Measurements on AlAgTe2 (I-42d) find a band gap of 2.2 eV (chalcopyrite).
Q: What does SCAN give for chalcopyrite AlAgTe2?
A: The theoretical minimum direct band gap is 1.488 eV.

In experiments on unstrained MgSiAs2 (I-42d), the band gap is 1.83 eV.
Task: estimate the PBEsol result for chalcopyrite MgSiAs2 (-2% biaxial strain in the (110) plane).
Answer: theoretical minimum direct band gap 0.899 eV

Q: What does HSE06 give for Ga3CuAs2Se2 [P-4m2, #115] (at 3 GPa)?
A: The theoretical minimum direct band gap is 1.151 eV.

When unstrained SnS2 (CdI2 type, P-3m1) is measured, the smallest direct gap is 2.88 eV (single crystal, forbidden direct transitions, optical absorption).
Q: What does PBEsol+D3 give for 1T-SnS2 (+2.4% shear strain between [0001] and [11-20])?
A: The theoretical minimum direct band gap is 1.829 eV.